Calculated properties

formula	space group	case	method	remark	result	experiment
TlMnCrO4	Pmmn	-	r²SCAN+rVV10	-	bulk modulus 94 GPa	-
skutterudite NdOs₄Sb₁₂	-	-	r2SCAN	4f moments left out	magnetic moment 0.00 μB/atom	saturation moment per atom 0.102 μB (filled skutterudite, single crystal, 0.4 K, saturated above 2 T, magnetization)
RhTe₆I₃	R3̄c	-	r²SCAN+rVV10	-	volume 34.4 Å³/atom	-
Ca₂NiO₂Br₂	I4/mmm	-	r²SCAN+rVV10	-	volume 17.9 Å³/atom	-
NiVF₆ (nickel vanadium fluoride)	R3̄	-	r²SCAN+U	-	volume 12.0 Å³/atom	-
LiScGe₂O₆	C2/c	-	r2SCAN	-	magnetic moment 0.00 μB/atom	-
Rb₂Se₂ (rubidium selenide)	P6̄2m	-	r²SCAN+rVV10	-	volume 38.1 Å³/atom	-
YHfHgGa₂ intermetallic	Pmc2₁	spin-restricted	r2SCAN	-	shear modulus 47.7 GPa; Young's modulus 122 GPa	-
half-Heusler LiInSn	F4̄3m	-	r2SCAN	-	volume 25.2 Å³/atom	volume 24.80 Å³/atom (diffraction)
Ra₂GdWO₆ (radium gadolinium tungsten oxide)	I4/mmm	-	r²SCAN+U	-	magnetic moment 0.00 μB/atom	-
RbLaTe₄ (rubidium lanthanum telluride)	P4/nbm	gap: HSE06, wavelength: 589, thickness: 500	an independent-particle absorption spectrum (r²SCAN+rVV10, shifted to HSE06's gap)	-	calculated height of the onset of absorption above the band gap 0.91 eV; spread of the onset of absorption between polarisations 0.20 eV; absorption coefficient at 589 nm 6.86 per μm; limiting solar efficiency of a film 500 nm thick 10.8 %; refractive index at 589 nm 4.02; birefringence at 589 nm 1.770	-
ScFe₆Ga₆ intermetallic	Immm	-	r2SCAN	-	volume 13.8 Å³/atom	volume 13.99 Å³/atom (diffraction)
NiCr₂S₄ (nickel chromium sulfide)	I4₁/amd	-	r2SCAN	-	formation energy -0.89 eV/atom	-
K₂HgSn intermetallic	Cmcm	-	PBE	-	calculated band gap 0.05 eV	-
Li₂B₂Se₅	Cmcm	-	PBE	-	volume 24.3 Å³/atom	Li2B2Se5 (C2/c): volume 18.25 Å³/atom (diffraction)
BaB₂O₃F₂	P2₁	-	r2SCAN	-	magnetic moment 0.00 μB/atom	-
RhCu₂ intermetallic	P3̄m1	-	PBEsol	-	magnetic moment 0.00 μB/atom	-
Hg₃PtO₂Br₂	C2/c	-	r²SCAN+D4	-	volume 20.3 Å³/atom	-
UNI	P4/nmm	-	HSE06	-	calculated band gap 0.85 eV	-
NaAlF₄ (sodium aluminum fluoride)	Cmcm	-	HSE06	-	magnetic moment 0.00 μB/atom	-
TiVIn₂ intermetallic	P4/mmm	spin-restricted	r2SCAN	-	formation energy -0.05 eV/atom	-
ScCuSn intermetallic	P6₃mc	-	PBE	-	shear modulus 55 GPa; Young's modulus 136 GPa	-
RbMn₆As₇O₂₄	P2₁/m	-	r²SCAN+U	-	magnetic moment 0.00 μB/atom	-
Li₅Nd₄LuSe₂S₈	R3̄m	-	r2SCAN	-	density 4.49 g/cm³; energy above competing phases 29 meV/atom	-
CaPd₃Si₂ (calcium palladium silicide)	P6/mmm	-	r2SCAN	-	density 6.76 g/cm³; cohesive energy 4.70 eV/atom; states at Fermi level 0.451 per eV per atom	-
YPd₅Al₂ intermetallic	I4/mmm	-	r2SCAN	-	volume 15.7 Å³/atom	-
2-MnP₄	P1̄	-	r²SCAN+rVV10	-	volume 14.4 Å³/atom	volume 14.61 Å³/atom (diffraction)
Na₂Ir₂SnC (sodium iridium tin carbide)	Immm	-	r2SCAN	-	volume 21.2 Å³/atom	-
Li₂CO₃	Cmc2₁	-	HSE06	-	magnetic moment 0.00 μB/atom	-
Lu₂YN₂I₃	C2/m	-	DD-r²SCANH with spin-orbit coupling	-	calculated band gap 2.63 eV	-
CaMn₂F₆ (calcium manganese fluoride)	Pmn2₁	-	r²SCAN+U	-	density 3.41 g/cm³; energy above competing phases 73 meV/atom	-
antiperovskite Eu₃SnO	-	-	r²SCAN+rVV10	-	density 7.98 g/cm³; energy above competing phases -86 meV/atom; cohesive energy 4.50 eV/atom; states at Fermi level 0.50 per eV per atom	-